First-principles data

open-framework Si (Si24) (Cmcm, #63), -0.5% biaxial strain parallel to (010) / r2SCAN meta-GGA (remark: without LO-TO splitting) / highest-frequency Γ mode without LO–TO splitting 540 cm⁻¹; vs experiment: unstrained Si (Fd-3m): highest zone-centre phonon 520 cm⁻¹ (Raman scattering)
ScWN3 (R3c) / DFT (PBEsol) (remark: without LO-TO splitting) / highest-frequency Γ mode without LO–TO splitting 947 cm⁻¹
TaPd2Pt (P4/mmm), on the lattice of VPd2Pt / r2SCAN meta-GGA (remark: without LO-TO splitting) / highest-frequency Γ mode without LO–TO splitting 225 cm⁻¹
As7BIn6 (R3m, #160) / PET-MAD-S 1.6 (machine-learned potential) (remark: without LO-TO splitting) / highest-frequency Γ mode without LO–TO splitting 616 cm⁻¹
normal spinel O4SnZn2, lattice fixed to that of Zn2PbO4 / DFT (PBEsol) (remark: without LO-TO splitting) / highest-frequency Γ mode without LO–TO splitting 620 cm⁻¹; vs experiment: unstrained O4SnZn2 (inverse spinel, Fd-3m): highest zone-centre phonon 667 cm⁻¹ (ceramic, 300 K, Raman spectroscopy)
ordered Sn0.2Ge0.8 (R3m, #160) / GFN1-xTB (tight binding) (remark: without LO-TO splitting) / highest-frequency Γ mode without LO–TO splitting 247 cm⁻¹
S8SnTiWZr (P-1, #2) / DFT (PBEsol) (remark: without LO-TO splitting) / highest-frequency Γ mode without LO–TO splitting 357 cm⁻¹
CMn2 (I4/mcm, #140) / r2SCAN meta-GGA (remark: without LO-TO splitting) / highest-frequency Γ mode without LO–TO splitting 406 cm⁻¹
Ni2TaZr3 (Fmm2, #42) / DFT (PBEsol) (remark: without LO-TO splitting) / highest-frequency Γ mode without LO–TO splitting 261 cm⁻¹
CdS (P3121) / PET-MAD-S 1.6 (machine-learned potential) (remark: without LO-TO splitting) / highest-frequency Γ mode without LO–TO splitting 303 cm⁻¹; vs experiment: CdS (F-43m): highest zone-centre phonon 246 cm⁻¹ (film, 4.1 nm, 100 K, in situ resonant Raman)
ordered Si0.25Ge0.75 (I-42d, #122) / DFT (PBEsol) (remark: without LO-TO splitting) / highest-frequency Γ mode without LO–TO splitting 392 cm⁻¹
Ir2MoTa (I-4m2, #119) / HSE06 hybrid DFT (remark: without LO-TO splitting) / highest-frequency Γ mode without LO–TO splitting 204 cm⁻¹
ordered In0.5Al0.5P (Pmm2, #25) / DFT (PBEsol) (remark: without LO-TO splitting) / highest-frequency Γ mode without LO–TO splitting 440 cm⁻¹
Ru2AlGa (P4/mmm) / DFT-LDA (remark: without LO-TO splitting) / highest-frequency Γ mode without LO–TO splitting 342 cm⁻¹
MgO4SnZn (Imma, #74) / r2SCAN meta-GGA (remark: without LO-TO splitting) / highest-frequency Γ mode without LO–TO splitting 654 cm⁻¹
27R-CSi, ε = +3% along [1-100], all other strain components zero / r2SCAN meta-GGA (remark: without LO-TO splitting) / highest-frequency Γ mode without LO–TO splitting 945 cm⁻¹; vs experiment: unstrained CSi (3-layer polytype, F-43m): highest zone-centre phonon 795 cm⁻¹ (Raman)
P4Te3 (R-3m), at 1.5 GPa / r2SCAN+D3(BJ) (remark: without LO-TO splitting) / highest-frequency Γ mode without LO–TO splitting 329 cm⁻¹
AlMg2NaS4 (I-42m, #121) / PET-MAD-S 1.6 (machine-learned potential) (remark: without LO-TO splitting) / highest-frequency Γ mode without LO–TO splitting 433 cm⁻¹
BaTe2Y (P4/mmm, #123) / DFT (PBEsol) (remark: without LO-TO splitting) / highest-frequency Γ mode without LO–TO splitting 169 cm⁻¹
Pb3S2BrCl (Cm) / DFT (PBEsol) (remark: without LO-TO splitting) / highest-frequency Γ mode without LO–TO splitting 236 cm⁻¹
Al2P4SnZn (I-42m, #121) / HSE06 hybrid DFT (remark: without LO-TO splitting) / highest-frequency Γ mode without LO–TO splitting 429 cm⁻¹
Cl6InK2Tl3 (C2, #5), lattice fixed to that of K2Tl3InBr6 / DFT (PBEsol) (remark: without LO-TO splitting) / highest-frequency Γ mode without LO–TO splitting 129 cm⁻¹
P2SSe2 (C2/m, #12), lattice fixed to that of As2SSe2 / rVV10 (remark: without LO-TO splitting) / highest-frequency Γ mode without LO–TO splitting 445 cm⁻¹
NaYSSe (R3m) / HSE06 hybrid DFT (remark: without LO-TO splitting) / highest-frequency Γ mode without LO–TO splitting 264 cm⁻¹
AgAl2LiSe4 (I-4, #82) / DFT (PBEsol) (remark: without LO-TO splitting) / highest-frequency Γ mode without LO–TO splitting 363 cm⁻¹
ordered CdSe0.75Te0.25 (Cm, #8) / MACE-MPA-0 (machine-learned potential) (remark: without LO-TO splitting) / highest-frequency Γ mode without LO–TO splitting 159 cm⁻¹
BGa3P4 (P-4m2, #115) / HSE06 hybrid DFT (remark: without LO-TO splitting) / highest-frequency Γ mode without LO–TO splitting 660 cm⁻¹
Al2AsIn2N3 (Pmm2, #25) / DFT (PBEsol) (remark: without LO-TO splitting) / highest-frequency Γ mode without LO–TO splitting 615 cm⁻¹
Fr2H6K3Rb (Cm, #8) / DFT (PBEsol) (remark: without LO-TO splitting) / highest-frequency Γ mode without LO–TO splitting 746 cm⁻¹
Ca2CsO5Ta (Immm, #71), lattice fixed to that of RbCa2TaO5 / r2SCAN+D3(BJ)-ATM (remark: without LO-TO splitting) / highest-frequency Γ mode without LO–TO splitting 743 cm⁻¹
Al2Ga2N5Sb (R3m, #160) / r2SCAN meta-GGA (remark: without LO-TO splitting) / highest-frequency Γ mode without LO–TO splitting 759 cm⁻¹
O4Ru (I-42m, #121), at p = 1.5 GPa / PET-MAD-S 1.6+D3(BJ) (machine-learned potential) (remark: without LO-TO splitting) / highest-frequency Γ mode without LO–TO splitting 965 cm⁻¹